Simulation summary

At the PBE+D3(BJ) level, monoclinic ScSbS3 (C2/m) shows a ρ_calc of 4.196 g/cm^3, a ⟨d_NN⟩ of 2.554 angstrom, a unit cell dimension a of 13.18 angstrom, a cell parameter along the b axis of 3.579 angstrom, a lattice constant c of 8.830 angstrom and a cell angle beta (conventional cell) of 91.70 °.
At the GGA-PBEsol level, orthorhombic PdNiSi2 (Pmc2_1) shows a ρ_calc of 6.977 g/cm^3, a ⟨d_NN⟩ of 2.327 angstrom, a unit cell dimension a of 3.347 angstrom, a cell parameter along the b axis of 5.847 angstrom, a lattice constant c of 5.383 angstrom and an average distance from the Pd site to its 6 nearest neighbors of 2.496 angstrom.
According to GGA-PBEsol, Hf2Ag (I4/mmm) has a ρ_calc of 12.97 g/cm^3, a ⟨d_NN⟩ of 2.967 angstrom, a unit cell dimension a of 3.178 angstrom, a lattice constant c of 11.78 angstrom and an average distance from the Ag site to its 12 nearest neighbors of 3.037 angstrom.
According to GGA-PBEsol, monoclinic Cu3In2ScO6 (C2/m) has a ρ_calc of 5.876 g/cm^3, a ⟨d_NN⟩ of 1.901 angstrom, a unit cell dimension a of 14.81 angstrom, a cell parameter along the b axis of 3.260 angstrom, a lattice constant c of 6.873 angstrom and a cell angle beta (conventional cell) of 107.1 °.
According to GGA-PBE, monoclinic Ta2NbPO10 (Pm) has a ρ_calc of 5.733 g/cm^3, a ⟨d_NN⟩ of 1.775 angstrom, a unit cell dimension a of 4.044 angstrom, a cell parameter along the b axis of 3.779 angstrom, a lattice constant c of 12.24 angstrom and a cell angle beta (conventional cell) of 90.58 °.
At the GGA-PBE level, orthorhombic Au3In3Sb2 (Pmm2) shows a ρ_calc of 9.303 g/cm^3, a ⟨d_NN⟩ of 2.799 angstrom, a unit cell dimension a of 4.951 angstrom, a cell parameter along the b axis of 8.549 angstrom, a lattice constant c of 4.971 angstrom and an average distance from the Au site to its first coordination shell of 2.994 angstrom.
According to r²SCAN, rock-salt potassium chloride (Fm-3m) has a ρ_calc of 1.989 g/cm^3, a ⟨d_NN⟩ of 3.145 angstrom, a unit cell dimension a of 6.290 angstrom and an average distance from the K site to its 6 nearest neighbors of 3.145 angstrom. In experiments on it, the density is 1.987 g/cm³ (cubic) and a = 6.283 Å (rock salt).
According to GGA-PBE, tetragonal TaNbN (P4/nmm) has a ρ_calc of 12.03 g/cm^3, a ⟨d_NN⟩ of 2.235 angstrom, a unit cell dimension a of 3.147 angstrom, a lattice constant c of 8.025 angstrom and an average distance from the Nb site to its first coordination shell of 2.237 angstrom.
At the GGA-PBE level, NbSi4C5 (P3m1) shows a ρ_calc of 3.904 g/cm^3, a ⟨d_NN⟩ of 1.923 angstrom, a unit cell dimension a of 3.140 angstrom, a lattice constant c of 13.22 angstrom and an average distance from the Nb site to its 4 nearest neighbors of 2.079 angstrom.
At the GGA-PBE level, trigonal GaAlSb2 (P3m1) shows a ρ_calc of 4.689 g/cm^3, a ⟨d_NN⟩ of 2.692 angstrom, a unit cell dimension a of 4.388 angstrom, a lattice constant c of 14.45 angstrom and an average distance from the Sb site to its 4 nearest neighbors of 2.695 angstrom.
According to rev-vdW-DF2, hexagonal ZnSnO2 (P-6m2) has a ρ_calc of 5.153 g/cm^3, a ⟨d_NN⟩ of 2.045 angstrom, a unit cell dimension a of 3.311 angstrom, a lattice constant c of 14.67 angstrom and an average distance from the O site to its first coordination shell of 2.103 angstrom.
At the GGA-PBEsol level, cubic zinc thiogallate (Fd-3m) shows a ρ_calc of 4.306 g/cm^3, a ⟨d_NN⟩ of 2.361 angstrom, a unit cell dimension a of 10.09 angstrom and an average distance from the Ga site to its 6 nearest neighbors of 2.442 angstrom. Experiment gives ZnGa2S4 (defect chalcopyrite, I-4) a density of 3.8 g/cm³ (structure uncertain).
According to GGA-PBEsol, rhombohedral Zn2WGeO6 (R3) has a ρ_calc of 6.763 g/cm^3, a ⟨d_NN⟩ of 1.904 angstrom, a unit cell dimension a of 5.292 angstrom, a lattice constant c of 14.67 angstrom and an average distance from the W site to its 6 nearest neighbors of 1.966 angstrom.
At the GGA-PBEsol level, ZrSi4Ge5 (I-4m2) shows a ρ_calc of 4.174 g/cm^3, a ⟨d_NN⟩ of 2.422 angstrom, a unit cell dimension a of 3.923 angstrom, a lattice constant c of 29.30 angstrom and an average distance from the Zr site to its 4 nearest neighbors of 2.654 angstrom.
According to GGA-PBEsol, trigonal cesium hexafluorotitanate (P-3m1) has a ρ_calc of 4.339 g/cm^3, a ⟨d_NN⟩ of 2.153 angstrom, a unit cell dimension a of 6.150 angstrom, a lattice constant c of 4.996 angstrom and an average distance from the Ti site to its 6 nearest neighbors of 1.878 angstrom. In experiments on it, the density is 4.1 g/cm³ and a = 6.213, c = 5.004 Å (295 K, diffraction).
According to r²SCAN, cubic LaPbAlSnO6 (F-43m) has a ρ_calc of 8.038 g/cm^3, a ⟨d_NN⟩ of 2.088 angstrom, a unit cell dimension a of 7.861 angstrom and an average distance from the Sn site to its 6 nearest neighbors of 2.032 angstrom.
According to GGA-PBE, Sc2CdS4 (Fd-3m) has a ρ_calc of 3.459 g/cm^3, a ⟨d_NN⟩ of 2.560 angstrom, a unit cell dimension a of 10.83 angstrom and an average distance from the Sc site to its 6 nearest neighbors of 2.596 angstrom. Measurements on it find a = 10.733 Å (spinel).
According to GGA-PBE, spinel cobalt(II,III) oxide (-0.75% uniaxial strain along [001]) (remark: doubtful) has a ρ_calc of 6.175 g/cm^3, a ⟨d_NN⟩ of 1.891 angstrom, a d_min(Co–first shell) of 1.876 angstrom, a maximum first-shell bond length around cobalt of 1.933 angstrom and a mean lateral strain ε_lat of 0.328 %. Measurements on unstrained Co3O4 (spinel, Fd-3m) find a density of 6.07 g/cm³.
According to r²SCAN, trigonal Ga2PAs (P3m1) has a ρ_calc of 4.744 g/cm^3, a ⟨d_NN⟩ of 2.388 angstrom, a unit cell dimension a of 3.930 angstrom, a lattice constant c of 19.26 angstrom and an average distance from the Ga site to its 4 nearest neighbors of 2.407 angstrom.
According to GGA-PBE, K2Au2I3Cl3 (Fmm2) has a ρ_calc of 4.189 g/cm^3, a ⟨d_NN⟩ of 2.674 angstrom, a unit cell dimension a of 11.40 angstrom, a cell parameter along the b axis of 11.50 angstrom, a lattice constant c of 11.61 angstrom and an average distance from the K site to its 12 nearest neighbors of 4.055 angstrom.
According to GGA-PBE, rhombohedral Zn5Se2Te3 (R3m) has a ρ_calc of 5.323 g/cm^3, a ⟨d_NN⟩ of 2.566 angstrom, a unit cell dimension a of 4.250 angstrom, a lattice constant c of 51.90 angstrom and an average distance from the Zn site to its 4 nearest neighbors of 2.602 angstrom.
At the GGA-PBEsol level, trigonal ScAl7N8 (P3m1) shows a ρ_calc of 3.293 g/cm^3, a ⟨d_NN⟩ of 1.909 angstrom, a unit cell dimension a of 3.153 angstrom, a lattice constant c of 20.25 angstrom and an average distance from the Sc site to its 4 nearest neighbors of 2.030 angstrom.
According to GGA-PBEsol, cubic BaZrO3 (Pm-3m) (remark: doubtful) has a ρ_calc of 6.277 g/cm^3. Experimentally, it has a density of 6.232 g/cm³ (perovskite type, X-ray cell volume).
According to GGA-PBEsol, monoclinic GaAl3As4 (Pm) has a ρ_calc of 4.087 g/cm^3 and a ⟨d_NN⟩ of 2.457 angstrom.